Calculated properties

We ran MGGAC on neutral Hᵢ in zeta-vanadium(V) oxide (C2/m) (42-atom cell) and found that its calculated largest energy gap near the Fermi level is 1.530 eV and its calculated gap between the highest occupied and lowest unoccupied levels is 0.140 eV. Measurements on undoped V2O5 (Pmmn) find an optical gap of 2.31 eV (powder, diffuse reflectance). When a neutral Se vacancy in Ga2SSe2 (Imm2) (45-atom cell) is calculated with evGW0@PBEsol, the calculated largest energy gap near the Fermi level is 2.510 eV and the calculated gap between the highest occupied and lowest unoccupied levels is 2.510 eV. We ran HSE06 on As_Bi in PbBiO₂Cl (P2₁/m) (1 in 8) and found that its calculated largest energy gap near the Fermi level is 2.974 eV and its calculated gap between the highest occupied and lowest unoccupied levels is 2.974 eV. Measurements on PbBiO2Cl (alloy, I4/mmm) find a band gap of 2.4 eV (absorption edge in diffuse reflectance at ambient pressure). When Ag substituting for Zn in rock-salt ZnO (Fm-3m) (1 in 16) is calculated with HSE06 (remark: doubtful: a hybrid seldom loses a moment, so this one has probably kept a false state from its start), the calculated largest energy gap near the Fermi level is 1.389 eV, the calculated gap between the highest occupied and lowest unoccupied levels is 0.000 eV, the total spin magnetic moment of the cell is 0.000 μB and the maximum site-projected spin moment is 0.000 μB. Measurements on undoped ZnO (P63mc) find a band gap of 3.2 eV (300 K). When MgZn7Se2Te6 (P1) is calculated with EV93, the calculated largest energy gap near the Fermi level is 1.639 eV and the calculated gap between the highest occupied and lowest unoccupied levels is 1.639 eV. We ran TM on neutral Liᵢ in Y₃AlO₆ (R3̄) (40-atom cell) and found that its calculated largest energy gap near the Fermi level is 4.451 eV and its calculated gap between the highest occupied and lowest unoccupied levels is 0.000 eV. We ran HSE06 on In₆AlP₇ (C2) and found that its calculated largest energy gap near the Fermi level is 1.716 eV and its calculated gap between the highest occupied and lowest unoccupied levels is 1.716 eV. We ran r²SCAN+D3(BJ) on neutral v_O (site 2 of 2) in Ca₅VO₆ (C2/m) (36-atom cell) (remark: not the ground state) and found that its calculated largest energy gap near the Fermi level is 1.036 eV and its calculated gap between the highest occupied and lowest unoccupied levels is 1.036 eV. When a neutral P interstitial in In7GaP4As4 (R3m) (48-atom cell) is calculated with r²SCAN (remark: doubtful), the calculated largest energy gap near the Fermi level is 0.333 eV. When F_O (site 1 of 24) in K₄H₄Se₂Mo₅O₂₃ (C2) (1 in 46) is calculated with HSE06 (remark: doubtful), the calculated largest energy gap near the Fermi level is 2.341 eV. We ran r²SCAN on neutral Cs_K in ordered Cs₀.₅K₀.₅MgSb (P4mm) (24-atom cell) and found that its calculated largest energy gap near the Fermi level is 1.373 eV and its calculated gap between the highest occupied and lowest unoccupied levels is 1.373 eV. We ran DSH on a neutral B interstitial in BaBAsO5 (P3121) (24-atom cell) (remark: doubtful) and found that its calculated largest energy gap near the Fermi level is 4.143 eV.